DFT results

Compound  Space group  Functional  Calculated VBM–CBM gap [eV]  measured
FeAl2Ge  P2/m  r²SCAN  0.0  -
AuGeSe3  C2/m  r2SCAN+rVV10  0.2  -
Y5FeNi  Cc  r²SCAN  0.0  -
ordered Hg0.2Cd0.8S  I-4  HSE  1.8  -
MnAl(AsO4)2  P21212  HSE  3.4  -
La4Co2Sn5  C2/m  r²SCAN  0.0  -
Sc4PtGa3  Amm2  revTPSS  0.0  -
sillimanite (Al2SiO5)  -  an optimally tuned hybrid  9.1  band gap 9.1 eV (single crystal, XPS valence edge plus core-level electron energy loss onset)
ordered Sr0.5Ca0.5ReO3  Pmc21  HSE  2.6  -
Na4SnO4  P-421c  HSE  3.7  -
Zr2SiN4  P63/mmc  r²SCAN  1.9  -
Sc2Ga3N5  Pmn21  r²SCAN  0.5  -